First-principles data

r2SCAN gives BaAgInTe2 (R3m, no. 160) a ΔEf of -0.9 eV/atom. r2SCAN+U predicts that rhombohedral LaCrO3 has a computed direct gap Eg^dir of 2.96 eV. In the lab, LaCrO3 (Pnma) shows a band gap of 3.21 eV (powder). PBEsol predicts that the (221) surface of Nb6AlSb (Pm-3) has a specific surface energy of 2.2 J/m2. r2SCAN+rVV10 predicts that Mg3BiN (P6_3/mmc, no. 194) (remark: the magnetic order is undecided) has a highest magnetic moment on any atom of 0.06 μ_B, a saturation magnetization of 0.01 T and an abs(P(EF)) of 52 %. HSE06 predicts that Si8BC8P (P3m1) has a Nv*K* for holes (HSE06) of 1.6, a HSE06 hole effective mass along the lightest direction of 0.48 m_e, a minimum vertical separation between the two highest valence bands near the VBM (HSE06) of 0.03 eV, an assured Nv*K* for holes (HSE06) of 1.6 and an assured DOS mass md* for holes from HSE06 of 1.00 m_e. r2SCAN gives LiBO2 (I-42d, no. 122) an atomic volume of 7 Å³ per atom. Experiment gives LiBO2 (P21/c) a volume of 9.26 Å³/atom (diffraction). PBEsol gives LiCaMg4Pd (Cmcm, no. 63) a shear modulus of 18 GPa and a Young's modulus of 46 GPa. PBEsol gives Sc6ZrTe9 (P-31m, no. 162) a shear modulus of 33 GPa and a Young's modulus of 82 GPa. r2SCAN gives SrRh2Bi2 (P2_1/m, no. 11) a magnetic moment of 0.0 Bohr magnetons per atom. r2SCAN, for the best-conducting or the mean polarisation gives half-Heusler MgAuSn (F-43m) a lowest plasmon energy ħω_p (highest-conductivity or averaged polarization) of 2.13 eV. r2SCAN gives TiMo2C3 (P6_3/mmc, no. 194) a ΔEf of -0.4 eV/atom. r2SCAN+rVV10 predicts that AgAuAs2Te2 (P2_1, no. 4) has an atomic volume of 25 Å³ per atom.